Task: estimate the HSE06+D3(BJ) result for ordered AuIn0.5Ga0.5Te2 in P1.
Answer: computed electronic band gap 0.73 eV

Q: What does MACE-MPA-0+D3(BJ) (machine-learned potential) give for ordered Sr0.5Ca1.5CdO3 in C2?
A: The polycrystalline shear wave velocity is 3.429 km s⁻¹ and the θ_D from the mean sound velocity is 470.4 K.

Q: What does PBEsol give for CdIn3Ga8 in P-4m2 (remark: doubtful: the cell and its end members may not have kept one structure)?
A: The ΔH_mix relative to InGa2 (Fd-3m) and CdGa2 (Fd-3m) is 3.568 meV atom⁻¹.

Q: What does MACE-MPA-0 (machine-learned potential) give for delafossite CuInO2 (remark: without LO-TO splitting)?
A: The highest phonon wavenumber at q = 0 (without LO–TO splitting) is 581 cm⁻¹.
Experiment gives it a highest zone-centre phonon of 678 cm⁻¹ (3-layer polytype, powder, Raman).